Simulation summary

Crystal; Space group; System; Theory; Remark; Result; lab value
tetragonal SiS₂; I4̄2d, tetragonal; (110)-oriented surface, 9.7 Å thick film; DFT (PBEsol); -; ionization potential 6.71 eV; -
Li4GeSiS6; Cm; -; DFT (PBE); -; mean electron effective mass 0.81 electron masses; -
NbTiO₄; I4̄m2, tetragonal; (100)-oriented surface, 7.8 Å thick film; DFT (PBEsol); doubtful; density of states within about 0.2 eV of the Fermi level 0.178 states/eV per atom; -
YIrC2; Amm2; (110) surface, 8.5 Å film; r2SCAN meta-GGA; -; electron affinity 3.30 eV; -
ZrSiTe; P4/nmm, tetragonal; sheet, 1-layer-thick film; HSE03; -; calculated band gap 0.00 eV; -
gamma-Nb4N3; I4/mmm; (100) surface, 8.7 Å film; DFT (PBEsol); -; density of states within about 0.2 eV of the Fermi level 0.578 states/eV per atom; -
Sn3SiO8; C2/m; -; DFT (PBEsol); -; formation energy -1.93 eV per atom; -
CrTi3ZrN5; I4mm; (110) surface, 4.3 Å film; DFT (PBEsol); -; "mean distance to the nearest neighbour 2.035 Å; distance between the film's outermost nuclei 2.361 Å; shortest distance between two atoms 1.981 Å"; -
AgCuIn2S4; I-4; neutral Ag vacancy, 32-atom cell, from the pure elements; PET-OMat-S (machine-learned potential); -; formation energy 0.57 eV; -
SrAu₂O₄; I4₁/a, tetragonal; point defect V_{Au}×, 28 atoms per supercell; DFT (PBEsol); -; "calculated widest gap near the Fermi level 1.205 eV; calculated gap between filled and empty levels 0.000 eV"; -
Sb₂S₃; Pnma, orthorhombic; -; DFT-LDA; -; volume 23.0 Å³ per atom; volume = 24.22 Å³/atom (128 K, diffraction)
Rh3Te4; C2/m; -; DFT (PBE); -; density of states within about 0.2 eV of the Fermi level 0.549 states/eV per atom; -